Simulation summary

[HSE06] calcium hydride bromide (P4/nmm), +1% biaxial strain in the (001) plane: theoretical E_g = 4.96 eV
[revPBE] wurtz-stannite CdLi2S4Sn, -1.5% biaxial strain in the (010) plane: theoretical E_g = 2.20 eV; vs experimental value: unstrained CdLi2S4Sn (orthorhombic, Pmn21): band gap = 3.26 eV
[GW (G₀W₀@PBE)] BGa2N4Sc (P3m1): theoretical E_g = 3.40 eV
[GGA-PBE] SrHf3O6 (R32) (remark: doubtful: the gap is so narrow that the bands may be crossed or inverted): theoretical E_g = 0.11 eV
[LDA] Mo4S3Se5 (Cm), -0.5% uniaxial strain along [010]: theoretical E_g = 0.82 eV
[WC] Pb2SSe (Fd-3m) (remark: doubtful: the gap is so narrow that the bands may be crossed or inverted): theoretical E_g = 0.11 eV; vs experimental value: PbS0.5Se0.5 (alloy, Fm-3m): band gap = 0.33 eV (300 K)
[WC] AsGa2N (P-4m2): theoretical E_g = 0.00 eV
[LDA] Ba4Br4Ge (P-43m): theoretical E_g = 0.00 eV
[GGA-PBEsol] Cl3In4N3 (Cm) (remark: doubtful: the gap is so narrow that the bands may be crossed or inverted): theoretical E_g = 0.12 eV
[HSE06@PBE] wurtzite magnesium telluride: theoretical E_g = 3.28 eV; vs experimental value: band gap = 3.49 eV (β, wurtzite, direct)
[WC] ZrOs2 (P63/mmc): theoretical E_g = 0.00 eV; vs experimental value: band gap = 0 eV (C14, a metal, no gap)
[GGA-PBEsol] barium tin titanium oxide (Ba2SnTiO6) (P4/mmm), on the lattice of Pb2SnTiO6: theoretical E_g = 1.89 eV
[GGA-PBEsol] indium gallium aluminum nitride (InGaAl2N4) (P3m1): theoretical E_g = 0.89 eV
[GW (G₀W₀@PBE)] dolomite CaMgC2O6 (R-3): theoretical E_g = 8.33 eV
[GGA-PBE] BaS (P63/mmc): theoretical E_g = 2.34 eV; vs experimental value: BaS (rock salt, Fm-3m): band gap = 3.8 eV
[GGA-PBEsol] Hf2ZrTiO8 (P2), +2% biaxial strain in the (001) plane, other dimensions held: theoretical E_g = 2.84 eV